First-principles data

ScN [Fm-3m], 9 GPa by PET-OMat-S (machine-learned potential) (remark: without LO-TO splitting) => highest optical phonon frequency at Γ 316 1/cm [experiment: ScN (Fm-3m): highest zone-centre phonon = 340.7 cm⁻¹ (film, spectroscopic ellipsometry)]
InTe [P63/mmc], -3.6% biaxial strain in the (0001) plane by PBEsol+D3(BJ) (remark: without LO-TO splitting) => highest optical phonon frequency at Γ 221 1/cm
TiSi [Cmmm], -1% biaxial strain in the (010) plane by PBE (remark: without LO-TO splitting) => highest optical phonon frequency at Γ 363 1/cm
In2GaB3N6 [Cm] by PET-MAD-S 1.6 (machine-learned potential) (remark: without LO-TO splitting) => highest optical phonon frequency at Γ 1147 1/cm
La2ScAlO6 [C2/m] by SevenNet-0 (machine-learned potential) (remark: without LO-TO splitting) => highest optical phonon frequency at Γ 686 1/cm
CoCuAl [Pm] by EAM (force field) (remark: without LO-TO splitting) => highest optical phonon frequency at Γ 371 1/cm
FeZnO2 [P-6m2] by vdW-DF-cx (remark: not the ground state; without LO-TO splitting) => highest optical phonon frequency at Γ 446 1/cm
skutterudite IrSb3, under uniaxial strain of -0.8% in the [111] direction by PBEsol (remark: without LO-TO splitting) => highest optical phonon frequency at Γ 216 1/cm
stannite Ag2ZnSnS4, [110], [001] shear strain component = +5.4% by PBEsol (remark: without LO-TO splitting) => highest optical phonon frequency at Γ 334 1/cm
ScInSiS [P3m1] by vdW-DF-cx (remark: without LO-TO splitting) => highest optical phonon frequency at Γ 321 1/cm
rock-salt CuO, 4 GPa by PBEsol (remark: without LO-TO splitting) => highest optical phonon frequency at Γ 394 1/cm [experiment: CuO (monoclinic tenorite, C2/c) at ambient pressure: highest zone-centre phonon = 633.5 cm⁻¹ (powder, in situ Raman)]
Hf4Ti3C3N4 [I4mm] by PET-OMat-S (machine-learned potential) (remark: without LO-TO splitting) => highest optical phonon frequency at Γ 625 1/cm